First-principles data

KAuH2 (Immm) by PET-OMAD-S (machine-learned potential) (remark: without LO-TO splitting) -> maximum zone-center phonon frequency (no LO-TO splitting) 1248 cm^-1
Zn2GeO4 (Imma), in the Zn2SiO4 lattice by DFT-r2SCAN (remark: without LO-TO splitting) -> maximum zone-center phonon frequency (no LO-TO splitting) 834 cm^-1 [lab value: unstrained Zn2GeO4 (R-3): highest zone-centre phonon 802 cm⁻¹ (micro-Raman)]
ordered HgS0.8Te0.2 (P3m1) by Stillinger-Weber (force field) (remark: without LO-TO splitting) -> maximum zone-center phonon frequency (no LO-TO splitting) 344 cm^-1
ordered Rb1.25K0.75S (Pm) by PET-MAD-S 1.6 (machine-learned potential) (remark: without LO-TO splitting) -> maximum zone-center phonon frequency (no LO-TO splitting) 202 cm^-1
silver rhodium fluoride AgRhF4 (Cmmm) by HSE06+D3(BJ) (remark: without LO-TO splitting) -> maximum zone-center phonon frequency (no LO-TO splitting) 562 cm^-1
intermetallic Rh3Cu (P4/mmm) by PET-OMAD-S (machine-learned potential) (remark: without LO-TO splitting) -> maximum zone-center phonon frequency (no LO-TO splitting) 254 cm^-1
Ag2HgGeS4 (I-42m) by DFT (LDA) (remark: without LO-TO splitting) -> maximum zone-center phonon frequency (no LO-TO splitting) 368 cm^-1
indium phosphide In3P2 (R-3m) by DFT-PBEsol (remark: without LO-TO splitting) -> maximum zone-center phonon frequency (no LO-TO splitting) 230 cm^-1
AgAlGeO4 (I-4) by MACE-MPA-0 (machine-learned potential) (remark: without LO-TO splitting) -> maximum zone-center phonon frequency (no LO-TO splitting) 834 cm^-1
CdCN2 (R-3m) by DFT-PBEsol (remark: without LO-TO splitting) -> maximum zone-center phonon frequency (no LO-TO splitting) 2042 cm^-1
tantalum niobium nitride TaNb2N (Cmmm), in the TaCr2N lattice by DFT-PBEsol (remark: without LO-TO splitting) -> maximum zone-center phonon frequency (no LO-TO splitting) 845 cm^-1
cesium scandium cadmium bromide CsScCdBr6 (P312) by PET-MAD-S 1.6 (machine-learned potential) (remark: without LO-TO splitting) -> maximum zone-center phonon frequency (no LO-TO splitting) 255 cm^-1
MgBr2 (R-3m) by rVV10 (remark: without LO-TO splitting) -> maximum zone-center phonon frequency (no LO-TO splitting) 286 cm^-1
Ga2Al3As5 (C2) by DFT-r2SCAN (remark: without LO-TO splitting) -> maximum zone-center phonon frequency (no LO-TO splitting) 360 cm^-1
intermetallic TiTaPtAl3 (Amm2) by MACE-MPA-0 (machine-learned potential) (remark: without LO-TO splitting) -> maximum zone-center phonon frequency (no LO-TO splitting) 293 cm^-1
Ti2Co2Cu (Immm) by DFT-r2SCAN (remark: without LO-TO splitting) -> maximum zone-center phonon frequency (no LO-TO splitting) 329 cm^-1